Simulation summary

## monoclinic Mg4 Ni1 Pt1 S8 in C2/m, [100] axis strained uniaxially by +0.8%
DFT-PBEsol results
volume: 19.1 Å³ per atom

## Cr2B in I4/mcm
vdW-DF3-opt2 results
volume: 9.2 Å³ per atom
measured: volume = 9.67 Å³/atom (diffraction)

## monoclinic Co1 Fe1 Ni5 Pd4 in Cm
DFT-HSE06 results
density of states within about 0.4 eV of the Fermi level: 0.325 states/eV per atom
spin polarisation near the Fermi level: -36.84 %
largest spin moment on one atom: 3.522 μB

## tetragonal Co2 Nb1 V3 in P4/mmm
DFT-r2SCAN results
computed band gap: 0.00 eV

## orthorhombic Cl1 I2 Li3 in Imm2
DFT-PBEsol results
lattice constant a: 4.309 Å
lattice constant b: 13.00 Å
lattice constant c: 5.954 Å
density: 3.087 g/cm³
mean distance to the nearest neighbour: 2.504 Å

## MnTe2 in Cmce, +1.6% biaxial strain in the (001) plane, other dimensions held
DFT-HSE06 results
net moment: 1.05 μB per atom

## Ca4Pd4AlCd in Pmmm
DFT-r2SCAN results
remark: doubtful
density of states within about 0.2 eV of the Fermi level: 0.379 states/eV per atom

## LaAgBiF in P4/nmm
DFT-r2SCAN results
energy of formation: -1.86 eV per atom

## cubic Cu1 Pd7 in Fm$\bar{3}$m
GFN1-xTB (tight binding) results
shear modulus (Hill average): 16.80 GPa
Young's modulus (Hill average): 48.47 GPa
elastic constant C11: 155.5 GPa
elastic constant C12: 131.7 GPa
elastic constant C44: 21.19 GPa
Poisson's ratio (Hill average): 0.442

## tetragonal Ir2 Sc3 Zn1 in P4/mmm
r2SCAN-L results
volume: 17.3 Å³ per atom

## rhombohedral Al2 As1 Ga3 P4 in R3m
SOGGA11 results
energy of formation: -0.51 eV per atom

## tetragonal Pt1 Rh2 V3 in P4/mmm
MACE-MPA-0 (machine-learned potential) results
elastic constant C44: 111.4 GPa
Poisson's ratio (Hill average): 0.302
longitudinal speed of sound in a polycrystal: 5.728 km/s
transverse speed of sound in a polycrystal: 3.051 km/s
elastic Debye temperature: 422.1 K

## rhombohedral Ga3 Ir1 Zr2 in R$\bar{3}$m
DFT-HSE06 results
computed band gap: 0.00 eV

## CuWO3F2 in P21/m, at 4 GPa
DFT-PBEsol results
largest spin moment on one atom: 0.681 μB

## tetragonal Ge3 Ru4 V1 in I4/mmm
DFT-PBEsol results
net moment: 0.10 μB per atom

## monoclinic Bi1 In1 Se2 in C2/c
MACE-MPA-0 (machine-learned potential) results
volume: 29.4 Å³ per atom

## orthorhombic Ba1 Ni1 Sn2 in Cmcm
DFT-HSE06 results
density of states within about 0.2 eV of the Fermi level: 0.440 states/eV per atom
shear modulus (Hill average): 33.07 GPa
Young's modulus (Hill average): 83.39 GPa
Poisson's ratio (Hill average): 0.261
longitudinal speed of sound in a polycrystal: 3.842 km/s
transverse speed of sound in a polycrystal: 2.186 km/s

## monoclinic Ba2 O1 Se3 Si1 in P2$_{1}$/m
SevenNet-l3i5+D3(BJ) (machine-learned potential) results
energy of formation: -1.79 eV per atom

## rhombohedral Mn3 Te8 W1 in R$\bar{3}$m
N12-SX results
net moment: 0.79 μB per atom

## trigonal Bi5 S4 Sb1 Te5 in P3m1, under biaxial strain of +2% in the (0001) plane
r2SCAN0 results
computed band gap: 1.32 eV

## monoclinic Rb3 Si1 Te3 in C2/m
SevenNet-0 (machine-learned potential) results
lowest optical phonon at the zone centre (negative if imaginary): 29.23 cm⁻¹

## Nb3Cr in P63/mmc
DFT-PBEsol results
transverse speed of sound in a polycrystal: 2.734 km/s
elastic Debye temperature: 359.7 K

## orthorhombic Hf2 S2 Se1 Te1 in Pmc2$_{1}$
HSE06+D3(BJ) results
computed band gap: 0.34 eV

## In2SeS in P-6m2, +1% biaxial strain in the (0001) plane
rev-vdW-DF2 results
remark: doubtful: the gap is so narrow that the bands may be inverted
mean electron mass: 0.07 electron masses